We ran vdW-DF3-opt1 on 1T-TiS2 and found that its V/N is 18.4 Å3/atom. Experiment gives it a volume of 18.96 Å³/atom (diffraction).